Calculated properties

compound; space group; system; experiment; method; remark; result
tetragonal lead(II) oxide; #87; -; PbO (litharge (α, tetragonal), P4/nmm): band gap 1.9 eV; HSE06; -; "calculated largest E_g near the Fermi energy 2.091 eV; calculated occupied-unoccupied gap 2.091 eV"
beta-silicon nitride; -; neutral Si self-interstitial (Si_{i}), 28-atom cell; undoped Si3N4 (amorphous): band gap 5.0 eV (stoichiometric); r²SCAN; -; "calculated largest E_g near the Fermi energy 1.906 eV; calculated occupied-unoccupied gap 1.344 eV"
tetragonal LiZn2GaO4; #121; neutral Zn vacancy defect (VZn), 32-atom cell; -; DD-r²SCANH; doubtful; calculated largest E_g near the Fermi energy 2.442 eV
trigonal ordered Hf0.75Zr0.25S1.75Se0.25; #156; neutral S vacancy defect (VS) (site 4 of 7), 36-atom cell; -; r²SCAN+D3(BJ); -; "calculated largest E_g near the Fermi energy 0.713 eV; calculated occupied-unoccupied gap 0.000 eV"
Al6AsSb5; Pmm2; neutral As-on-Al antisite (site 4 of 4), 48-atom cell; -; HSE06; -; "calculated largest E_g near the Fermi energy 1.235 eV; calculated occupied-unoccupied gap 1.235 eV"
orthorhombic Ba2Sc2O5; #55; Sr atom occupying a Ba lattice site (SrBa), 1 in 8; -; r²SCANh; -; "calculated largest E_g near the Fermi energy 3.932 eV; calculated occupied-unoccupied gap 3.932 eV"
monoclinic nickel tungstate; #13; As atom occupying a W lattice site (AsW), 25% As; undoped NiWO4 (wolframite, P2/c): band gap 2.97 eV; ωB97X; "not the ground state; doubtful: the run may have ended in a false, metastable or unconverged electronic or spin state"; "calculated largest E_g near the Fermi energy 2.105 eV; calculated occupied-unoccupied gap 0.000 eV"
orthorhombic LuScHfO5; #36; vanadium atom occupying a Hf lattice site, 1 in 4; -; HSE06; -; "calculated largest E_g near the Fermi energy 3.305 eV; calculated occupied-unoccupied gap 3.305 eV; net spin magnetic moment per cell 1 μ_B; largest single-site spin moment (m_max) 0.819 μ_B"
monoclinic Cu2CdSiS2Te2; #5; -; -; r²SCANh; -; "calculated largest E_g near the Fermi energy 1.579 eV; calculated occupied-unoccupied gap 1.579 eV"
monoclinic zinc tungstate; #13; -; -; HISS; -; "calculated largest E_g near the Fermi energy 5.130 eV; calculated occupied-unoccupied gap 5.130 eV"
orthorhombic strontium zirconate; #62; Mo atom occupying a Zr lattice site (MoZr), 25% Mo; -; DD-RSH-CAM; doubtful; calculated largest E_g near the Fermi energy 2.672 eV
monoclinic Zn2Si3O8; #12; neutral O vacancy defect (VO) (next to 3 Si and 1 Zn), 39-atom cell; -; DD-r²SCANH; -; "calculated largest E_g near the Fermi energy 5.580 eV; calculated occupied-unoccupied gap 5.580 eV"
monoclinic Na2ZnO2; #14; Li atom occupying a Na lattice site (LiNa) (site 1 of 2), 1 in 16; -; r²SCAN+D4; -; "calculated largest E_g near the Fermi energy 2.084 eV; calculated occupied-unoccupied gap 2.084 eV"
α-Bi2SeO5; Aem2; neutral Se vacancy, 32-atom cell; -; HSE06@PBE; doubtful; calculated largest E_g near the Fermi energy 1.948 eV
orthorhombic perovskite lanthanum gallate; -; Al atom occupying a Ga lattice site (AlGa), 1 in 8; undoped LaGaO3 (Pnma): band gap 4.4 eV; r²SCAN; -; "calculated largest E_g near the Fermi energy 4.545 eV; calculated occupied-unoccupied gap 4.545 eV"
tetragonal Rb3AuI2; #139; -; -; SCAN0; -; "calculated largest E_g near the Fermi energy 4.644 eV; calculated occupied-unoccupied gap 4.644 eV"